Computed values

When corundum-type V₂O₃ (space group R3̄c, #167) is calculated with r2SCAN+U, the formation energy per atom is -2.5 eV per atom. Measurements on it find a formation enthalpy of -1219.4 kJ/mol (298 K).
When orthorhombic RbTaSe₃ (space group Cmc2₁, #36) is calculated with DFT-HSE06, the theoretical smallest valence-to-conduction band separation at the same k-point is 0.07 eV.
We ran r2SCAN+U on orthorhombic FeMoO₄ (space group Cmmm, #65) and found that its D_calc is 5.50 g/cc and its energy above the lowest-energy combination of other phases is -1 meV atom⁻¹. In experiments on FeMoO4 (β (MnMoO4 type, monoclinic), C2/m), the density is 4.368 g/cm³ (X-ray density).
We ran DFT-r2SCAN on tetragonal PdF₄ (space group P4₁2₁2, #92) and found that its magnetization M is 0.0 μB per atom.
When rhombohedral Li₁₄Ba₂Pt₃ (space group R32, #155) (NM calculation) is calculated with DFT-r2SCAN, the average volume per atom is 20 Å^3/atom.
We ran DFT-r2SCAN on rhombohedral Ca₂Ag₃Al₁₄ (space group R3̄m, #166) and found that its magnetization M is 0.0 μB per atom.
We ran DFT-PBE on Nb₂CS MAX phase and found that its magnetization M is 0.0 μB per atom.
When CoOs3As8 (space group P2/m) is calculated with DFT-r2SCAN, the D_calc is 10.21 g/cc, the energy above the lowest-energy combination of other phases is 15 meV atom⁻¹, the cohesive energy is 4.60 eV per atom and the N(E_F) is 0.10 per eV per atom.
When hexagonal ZrNbB₄ (space group P6/mmm, #191) is calculated with DFT-r2SCAN, the formation energy per atom is -0.9 eV per atom.
We ran DFT-HSE06 on monoclinic Fe₃CrO₆ (space group Pc, #7) and found that its magnetization M is 0.0 μB per atom.
When YNiAl4 (space group Cmcm) is calculated with DFT-PBE, the D_calc is 4.08 g/cc, the energy above the lowest-energy combination of other phases is -12 meV atom⁻¹, the cohesive energy is 4.34 eV per atom and the N(E_F) is 0.35 per eV per atom.
When orthorhombic In₂Te₃ (space group Pnnm, #58) is calculated with r2SCAN+rVV10, the average volume per atom is 36 Å^3/atom. When In2Te3 (F-43m) is measured, the volume is 35.18 Å³/atom (diffraction).
When monoclinic Ag₂PdBr₄ (space group C2/m, #12) is calculated with r2SCAN+rVV10, the formation energy per atom is -0.4 eV per atom.
When orthorhombic LaMg₂ScO₅ (space group Cmcm, #63) is calculated with DFT-r2SCAN, the formation energy per atom is -3.3 eV per atom.
When cubic Cs₃Bi (space group Fm3̄m, #225) is calculated with r2SCAN+rVV10, the magnetization M is 0.0 μB per atom.
When CdV2O2Cl4 (space group P21/c) is calculated with r2SCAN+rVV10, the D_calc is 3.66 g/cc, the energy above the lowest-energy combination of other phases is 7 meV atom⁻¹ and the cohesive energy is 4.44 eV per atom.
When orthorhombic Rh₃Te₂ (space group Cmcm, #63) is calculated with DFT-PBE, the D_calc is 10.18 g/cc, the energy above the lowest-energy combination of other phases is 22 meV atom⁻¹, the cohesive energy is 4.64 eV per atom and the N(E_F) is 0.70 per eV per atom.
When hexagonal Ba₃SrNb₂O₉ (space group P6₃/m, #176) is calculated with DFT-r2SCAN, the average volume per atom is 17 Å^3/atom. As measured, Ba3SrNb2O9 (P63/m) has a volume of 16.36 Å³/atom (diffraction).
We ran DFT-PBE on Al2V4O13 (space group C2) and found that its D_calc is 1.43 g/cc, its energy above the lowest-energy combination of other phases is 38 meV atom⁻¹ and its cohesive energy is 6.12 eV per atom.
When Eu3BN3 (space group P4/mmm) is calculated with DFT-r2SCAN, the largest local moment is 6.62 μ_B, the magnetization is 2.20 T, the spin polarization ratio at the Fermi energy (absolute value) is 98 % and the min(E_non-FM) − E_FM is 6 meV per magnetic atom.
We ran DFT-r2SCAN on pre-perovskite PbTiO₃ (space group I4/m, #87) and found that its formation energy per atom is -2.5 eV per atom. Experimentally, PbTiO3 (P4mm) has a formation enthalpy of -1194 kJ/mol (298 K, Kubaschewski's thermochemical tables).
We ran r2SCAN+rVV10 on orthorhombic CsAgLaBrCl₄ (space group Ima2, #46) and found that its D_calc is 4.37 g/cc and its cohesive energy is 3.96 eV per atom.
When GdCrReB6 (space group Imm2) is calculated with DFT-r2SCAN, the shear modulus of elasticity is 180 GPa and the Young's modulus (Y) is 435 GPa.
When wolframite InTaO₄ is calculated with the Bethe-Salpeter equation (on r2SCAN's bands), the lowest singlet exciton binding energy from the Bethe–Salpeter equation is 0.730 eV, the splitting between the lowest singlet and the lowest bright exciton is 102 meV, the energy of the first non-dark singlet exciton relative to the lowest singlet is 102 meV, the first bright exciton's total oscillator strength is 0.22 per nm³, the lowest bright exciton oscillator strength for optimally polarised light is 0.6 per nm³ and the ΔE_ST is 120.9 meV.